DFT results

Mg4ZrSiO8 (C2/m, No. 12) was studied in DFT-PBE, where its Debye temperature from elastic wave velocities equals 667.5 K.
Within HSEsol, ScInN2 (R-3m) (-2.4% biaxial strain in the (0001) plane, other dimensions held) is found to have a calculated minimum direct band gap of 4.112 eV.
Within HSE06@PBE, CdS (P63/mmc) (+2% uniaxial strain along [11-20], other dimensions held) is found to have a calculated bandgap energy of 1.53 eV. Experiment gives unstrained CdS (P63mc) a band gap of 2.5 eV.
C14 TiMn2 (-1.5% biaxial strain in the (0001) plane) was studied in DFT-r2SCAN, where its DOS near EF (about ±0.4 eV) equals 1.188 states/eV per atom, its strain energy equals 6.517 meV/atom and its half-trace of the in-plane stress tensor (compression negative) equals -5.611 GPa.
ordered PtSSe0.5Te0.5 (P3m1, No. 156) was studied in DFT-PBE (remark: doubtful), where its DOS near EF (about ±0.4 eV) equals 0.621 states/eV per atom.
PdRuGe (P63/mmc) was studied in DFT-PBEsol, where its heat of formation equals -0.11 eV per atom.
MnFeCo6 (P4/mmm) was studied in DFT-PBE, where its mass density equals 8.738 g/cm3, its mean nearest-neighbour (NN) spacing equals 2.495 angstrom, its a-axis length equals 3.538 angstrom, its c lattice constant equals 7.050 angstrom and its Co-site bond length averaged over the 12 nearest neighbours equals 2.499 angstrom.
B2 ZrCu was studied in r2SCAN+rVV10, where its V/N equals 17.1 Å^3/atom.
Sc6FeSb2 (P-62m, No. 189) (-3% biaxial strain in the (0001) plane) was studied in WC, where its DOS near EF (about ±0.2 eV) equals 0.894 states/eV per atom, its strain energy equals 18.20 meV/atom and its half-trace of the in-plane stress tensor (compression negative) equals -4.783 GPa.
BaMn2P2O8 (P-3, No. 147) was studied in PBE+U, where its a-axis length equals 5.428 angstrom and its c lattice constant equals 8.412 angstrom.
CdCuO2 (Pmc2_1, No. 26) was studied in DFT-PBEsol, where its heat of formation equals -0.69 eV per atom.
Within PBE+U, Li3Ni3SiO8 (P2/m, No. 10) is found to have a net magnetization of 0.07 μB/atom.
A sheet of ordered WSe1.5Te0.5 (+3% uniaxial strain in its plane, at right angles to a shortest lattice vector, other dimensions held) was studied in PET-OMat-S (machine-learned potential), where its strain energy equals 8.998 meV/atom and its in-plane uniaxial stress (+ tensile, − compressive) equals 2.844 N/m.
Within DFT-PBE, germanium oxide (Pnma, No. 62) is found to have a mass density of 4.410 g/cm3, a mean nearest-neighbour (NN) spacing of 1.797 angstrom, an a-axis length of 5.081 angstrom, a lattice constant b of 3.791 angstrom, a c lattice constant of 8.181 angstrom and a Ge-site bond length averaged over the 5 nearest neighbours of 1.864 angstrom. Experimentally, GeO2 (α) has a density of 6.239 g/cm³.
CdAl4As4S (R3m) was studied in DFT-r2SCAN, where its V/N equals 23.3 Å^3/atom.
Ag2ZnO2 (P2_1/c, No. 14) (on the lattice of Na2ZnO2) was studied in DFT-HSE06, where its calculated minimum direct band gap equals 0.368 eV.